* IrLaO₄ (space group No. 14): r2SCAN meta-GGA formation energy from the elements -2.03 eV atom⁻¹
* PtInGe (space group F-43m): r²SCAN+rVV10 formation energy from the elements -0.41 eV atom⁻¹
* Th₃N₄ (thorium(IV) nitride) (space group No. 166): r²SCAN+rVV10 formation energy from the elements -1.90 eV atom⁻¹ [observed: formation enthalpy -1315 kJ/mol (298.15 K, National Bureau of Standards evaluation of thermochemical measurements)]
* LiGe₃SbTe₅ (space group No. 160): HSE06+D3 formation energy from the elements -0.25 eV atom⁻¹
* RaTa2O6 (space group Cmcm): r2SCAN meta-GGA formation energy from the elements -3.25 eV atom⁻¹
* Ta₂O₅ (tantala) (space group No. 59): HSE06 hybrid DFT formation energy from the elements -2.94 eV atom⁻¹ [observed: Ta2O5 (phase not stated): formation enthalpy -2047 kJ/mol (298 K)]
* W₂Sr₂N₅ (space group No. 46): r2SCAN meta-GGA formation energy from the elements -0.92 eV atom⁻¹
* LaRbS₂ (space group No. 166): r2SCAN meta-GGA formation energy from the elements -2.18 eV atom⁻¹
* Sc2Mo (space group P21/m), no spin: r2SCAN meta-GGA formation energy from the elements 0.20 eV atom⁻¹
* Cu₄CaP₃ (space group No. 123): r2SCAN meta-GGA formation energy from the elements -0.48 eV atom⁻¹
* Cu₂Ag₂O₃ (space group No. 141): r²SCAN+U formation energy from the elements -0.55 eV atom⁻¹
* Sc3Se4 (space group Cmmm): r2SCAN meta-GGA formation energy from the elements -1.96 eV atom⁻¹